stannite CuZn2GaS4 by r2SCAN+rVV10 -> lattice thermal conductivity along a at 300 K by the Boltzmann equation in r2SCAN 17.21 W/(m K), lattice thermal conductivity along b at 300 K by the Boltzmann equation in r2SCAN 17.21 W/(m K), lattice thermal conductivity along c at 300 K by the Boltzmann equation in r2SCAN 18.29 W/(m K), free path beyond which half of the heat is carried at 300 K by the Boltzmann equation in r2SCAN 298.7 nm, mean lattice thermal conductivity with one isotope of each element at 300 K by the Boltzmann equation in r2SCAN 17.90 W/(m K), share of the heat-carrying phonons' scattering that is by four-phonon collisions at 300 K by the Boltzmann equation in r2SCAN 16.0 %
monoclinic SrCrO4 by HSE06 -> calculated band gap 4.3 eV; vs experiment: optical gap 2.45 eV (taken as an indirect gap, at an unstated temperature, by optical absorption, on a single crystal)
SmAgAs2 (Pnma) by anisotropic Eliashberg theory in r2SCAN -> superconducting temperature by anisotropic Eliashberg theory in r2SCAN, with any correction for spin-orbit coupling 0.4 K
Gd2Te3 (Pnma) by r²SCAN (remark: the magnetic order is undecided) -> largest atomic moment 7.06 μB, magnetisation 0.00 T, lead of parallel spins over the best other order -4 meV per magnetic atom
LuAuO2 (R-3m) by r2SCANh -> static permittivity 11
Na6PdF8 (Fm-3m) by HSE06 -> volume 14 Å³/atom
CaAg6Ge2 (P4/mmm) by r2SCAN+rVV10 -> spin polarisation of the current, negative for the minority spin 0.00 %, root-mean-square Fermi velocity 8.57 10⁵ m/s, lowest plasma frequency of any direction 5.39 eV, resistivity times mean free path 14.7 10⁻¹⁶ Ω m², resistivity times mean free path, along the best axis 13.5 10⁻¹⁶ Ω m², resistivity times mean free path, along the worst axis 15.3 10⁻¹⁶ Ω m²
Fe5B6 (Cmmm) by r²SCAN -> energy of formation -0.2 eV/atom